DFT results

| Formula | Symmetry | experimental value | Functional | Result |
|---|---|---|---|---|
| C8H6FNO | P21 | - | r2SCAN+rVV10 | conduction-band effective mass at 7° from the a axis 3.0 m_0; electron mass parallel to the b-axis 4.3 m_0; electron mass 7° off the ab-plane normal 28 m_0 |
| Ba2 S6 Se1 | P-1 | - | r2SCAN+rVV10 | effective mass mn* for electrons 12° away from [101] 0.53 m_0; effective mass mn* for electrons 12° away from [1−10] 2.3 m_0; effective mass mn* for electrons 3° away from [11−1] 3.5 m_0 |
| Ba2 In2 O5 | I-42m | - | r2SCAN | mn* parallel to the (001) plane 0.37 m_0; electron effective mass me* along the c direction 0.42 m_0 |
| B9 Ba3 O18 Sc1 | P63/m | - | r2SCAN | mn* parallel to the (001) plane 17 m_0 |
| Br5 K1 Pu1 | C2/c | - | r2SCAN+rVV10 | effective mass mn* for electrons 4° away from [101] 7.4 m_0; electron mass parallel to the b-axis 22 m_0 |
| C16H12N2O5Zn | P21 | - | r2SCAN+rVV10 | conduction-band effective mass at 4° from the a axis 19 m_0; electron mass parallel to the b-axis 22 m_0 |
| Ag1 Cs3 Se1 | P21/m | - | r2SCAN+rVV10 | conduction-band effective mass at 6° from the a axis 1.2 m_0; electron effective mass perpendicular to that direction 0.64 m_0 |
| Sc4Ti3O12 | P1 | - | r2SCAN | me* (19° from [001]) 2.6 m_0; conduction-band effective mass at 13° from the a axis 5.0 m_0; electron effective mass at 12° from the normal to the ac plane 12 m_0 |
| In2 Mg1 O4 | Cm | - | r2SCAN | electron mass 9° off the ab-plane normal 0.28 m_0; electron effective mass perpendicular to that direction 0.25 m_0 |
| RbScTe2 | P63/mmc | - | r2SCAN+rVV10 | mn* parallel to the (001) plane 0.60 m_0; electron effective mass me* along the c direction 0.98 m_0 |
| Cu1 Li1 S2 Tl2 | Ibam | - | r2SCAN+rVV10 | electron mass parallel to the a-axis 0.19 m_0; electron mass parallel to the b-axis 0.38 m_0; electron effective mass me* along the c direction 0.66 m_0 |
| CuNiO2 | C2/m | - | r2SCAN+U | electron mass parallel to the b-axis 1.3 m_0; electron mass 28° off the ab-plane normal 6.3 m_0; conduction-band effective mass at 28° from the a axis 8.4 m_0 |
| Ba3 C1 F7 O3 Sc1 | Cmcm | - | r2SCAN | electron effective mass me* along the c direction 19 m_0 |
| Na2C6O6S2Cl4·2H2O | P21/c | - | r2SCAN+rVV10 | electron mass parallel to the b-axis 2.6 m_0; electron effective mass me* along the c direction 16 m_0 |
| Ba2 Np1 S4 | Pbam | - | r2SCAN+rVV10 | electron effective mass me* along the c direction 4.4 m_0; electron mass parallel to the b-axis 11 m_0; electron mass parallel to the a-axis 19 m_0 |
| ZnTe | P-3m1 | ZnTe (F-43m): electron mass = 0.13 m_e; ZnTe (cubic, F-43m): electron mass = 0.122 m_e | r2SCAN+rVV10 | mn* parallel to the (001) plane 0.12 m_0; electron effective mass me* along the c direction 3.4 m_0 |
| Cl4 F1 Ga1 K2 | P4/mmm | - | r2SCAN+rVV10 | mn* parallel to the (001) plane 0.52 m_0; electron effective mass me* along the c direction 0.72 m_0 |
| Br4 Nb1 | C2/m | - | r2SCAN+rVV10 | electron mass 22° off the ab-plane normal 1.5 m_0; electron mass parallel to the b-axis 1.9 m_0; effective mass mn* for electrons 2° away from [10−1] 4.0 m_0 |
| Rb2 S2 Se1 V1 | C2/m | - | r2SCAN+rVV10 | electron mass 20° off the ab-plane normal 1.5 m_0; conduction-band effective mass at 20° from the a axis 3.3 m_0; electron mass parallel to the b-axis 6.3 m_0 |
| Ac1 Ca1 Cr2 O8 | I-4m2 | - | r2SCAN+U | electron effective mass me* along the c direction 1.6 m_0 |
| Ge3 Pb1 S4 | Pm | - | r2SCAN+rVV10 | effective mass mn* for electrons 8° away from [10−1] 0.48 m_0; CB effective mass me* at 31° from the a* direction 0.91 m_0; electron mass parallel to the b-axis 2.3 m_0 |
| ε-GaSe | - | GaSe (hexagonal, P63/mmc): electron mass = 0.5 m_e (in the basal plane); GaSe (phase not stated): electron mass = 1.6 m_e (along c, indirect-gap conduction band minimum) | r2SCAN+rVV10 | mn* parallel to the (001) plane 0.25 m_0; electron effective mass me* along the c direction 0.33 m_0 |
| Ca2LaAgS4 | P2/m | - | r2SCAN | effective electron mass m*e (∥ [101]) 0.39 m_0; electron mass parallel to the b-axis 0.41 m_0; effective mass mn* for electrons 2° away from [10−1] 9.3 m_0 |
| Br8 K3 Pb1 Tl3 | R-3m | - | r2SCAN+rVV10 | mn* parallel to the (001) plane 0.86 m_0; electron effective mass me* along the c direction 0.48 m_0 |